| formula | symmetry | case | measured | functional | calculated band gap Eg [eV] |
|---|---|---|---|---|---|
| InSbS2Se | P2_1/m, no. 11 | - | - | LDA | 0.95 |
| InGa4As2Sb3 | Imm2 | - | - | HSE06 | 0.43 |
| Y3SbTe2 | P-3m1, no. 164 | - | - | HSE06 | 0.00 |
| TiNbCAs | P6_3mc, no. 186 | - | - | r2SCAN | 0.00 |
| MoPdGe | P-62m, no. 189 | using the TiPdGe cell parameters | - | HSE06 | 0.00 |
| BaZn2GaGe | I-4m2 | - | - | HSE06 | 0.00 |
| BaZrO3 | P63/mmc | - | BaZrO3 (cubic perovskite, Pm-3m): band gap = 4.76 eV (UV-visible transmittance) | HSE06 | 4.69 |
| Mg2ZnS3 | P-3m1, no. 164 | using the Mg2ZnSe3 cell parameters | - | HSE06 | 2.39 |
| TiTaCu | P4/nmm, no. 129 | - | - | LDA | 0.00 |
| RbCdP | P4/nmm, no. 129 | using the RbZnP cell parameters | - | rSCAN | 1.03 |
| ordered InAs0.25Sb0.75 | Pmm2, no. 25 | (001) in-plane biaxial strain of +2%, no out-of-plane cell relaxation | - | mBJ | 0.00 |
| Li3TaSe4 | P-43m | on the lattice of Li3TaS4 | - | PBEsol | 2.49 |